Calculated properties

Q: What does PBE give for GeSi6C7 (space group R3m)?
A: The calculated smallest direct gap is 3.098 eV.

Task: estimate the PBE+D3 result for CuAu-ordered InGaSb2 (space group P-4m2) (-4.5% biaxial strain in the (110) plane, other dimensions held).
Answer: energy relative to the unstrained cell 46.41 meV/atom and mean in-plane stress, positive in tension -5.597 GPa

Task: estimate the r²SCAN result for GeSi4C5 (space group I-4m2).
Answer: formation energy -0.2 eV per atom

Q: What does PBEsol give for K2PtCl6-type rubidium hexachlorotitanate(IV)?
A: The volume is 27 Å³ per atom.
As measured, it has a volume of 27.13 Å³/atom (diffraction).

Task: estimate the r²SCAN result for HfWO5 (space group Pmn2_1).
Answer: volume 14 Å³ per atom

Q: What does PBE give for Ge3Si3N8 (space group R3)?
A: The bulk modulus is 218 GPa.

Task: estimate the SCAN result for a sheet of TiPt2S2Se4 (+2% uniaxial strain along a shortest lattice vector, other dimensions held) (remark: doubtful).
Answer: electron affinity 4.9 eV

Q: What does PBE give for InGa3Al2N6 (space group Cm) (+2% biaxial strain parallel to (001), zero out-of-plane strain)?
A: The energy relative to the unstrained cell is 11.35 meV/atom and the mean in-plane stress, positive in tension is 7.248 GPa.

Q: What does PBEsol0 give for copper tantalum selenide (Cu3TaSe4) (space group P-43m)?
A: The calculated band gap is 3.3 eV.
In experiments on it, the band gap is 2.35 eV (sulvanite).

Task: estimate the PBEsol result for TaW2O8 (space group Amm2) (uniaxial strain ε = +1.6% along [010]).
Answer: lattice constant a 3.803 Å, lattice constant b 6.652 Å, lattice constant c 10.20 Å, density 8.704 g/cm³, mean distance to the nearest neighbour 1.912 Å and longest distance from O to its first shell of neighbours 2.123 Å

Q: What does PBE0@PBE give for ZrSi2O6 (space group C222) (on the lattice of GeSi2O6)?
A: The calculated band gap is 7.0 eV.

Task: estimate the HSE06 result for Li2SnMoO6 (space group R-3) (-3% biaxial strain in the (0001) plane).
Answer: calculated smallest direct gap 4.139 eV

Task: estimate the rev-vdW-DF2 result for manganese thiophosphate (MnPS3) (space group C2/m) (shear strain of +5.4% between the [010] and [100] directions).
Answer: magnetic moment 0.0 μB per atom

Q: What does PBE give for Al2GeSiO7 (space group Cm) (cell parameters taken from Sc2GeSiO7)?
A: The mean distance to the nearest neighbour is 1.762 Å and the mean distance from the Al site to its 6 nearest neighbours is 2.150 Å.

Q: What does PBEsol give for In5Sc3N8 (space group Cmm2) ((010) plane strained biaxially by +0.75%)?
A: The volume is 15 Å³ per atom.

Task: estimate the RPBE+D3 result for AlGa5N6 (space group P-6m2).
Answer: electron effective mass 0.21 electron masses

Q: What does PBE give for hexagonal lanthanum sesquioxide?
A: The elastic constant C33 is 129.6 GPa and the elastic constant C44 is 56.30 GPa.

Task: estimate the SevenNet-l3i5 (machine-learned potential) result for Ba2TiPbO6 (space group Fm-3m).
Answer: volume 15 Å³ per atom

Q: What does PBE give for rock salt yttrium monobismuthide (remark: without LO-TO splitting)?
A: The highest zone-center phonon is 138 cm⁻¹.

Task: estimate the LDA (VWN) result for Ti3C2 MXene (space group P6_3/mmc) (at p = 8 GPa) (remark: doubtful).
Answer: density of states within about 0.2 eV of the Fermi level 0.281 states/eV per atom

Q: What does GLLB-SC give for Li5PS4Cl2 (space group Amm2) (-0.5% biaxial strain in the (001) plane)?
A: The hole mass (harmonic mean over directions) is 1.558 m_e.

Task: estimate the PBE result for a sheet of cobaltous chloride (CoCl2) (uniaxially strained by +4% along a shortest lattice vector).
Answer: electron affinity 5.9 eV

Q: What does GW (G0W0 from PBE) give for K2ClBr (space group R-3m)?
A: The calculated band gap is 7.2 eV.

Task: estimate the MACE-MPA-0 (machine-learned potential) result for CdMg6Se2Te5 (space group R3m).
Answer: elastic constant C44 11.04 GPa, Poisson's ratio (Hill average) 0.345, longitudinal speed of sound in a polycrystal 3.846 km/s, transverse speed of sound in a polycrystal 1.870 km/s and elastic Debye temperature 195.9 K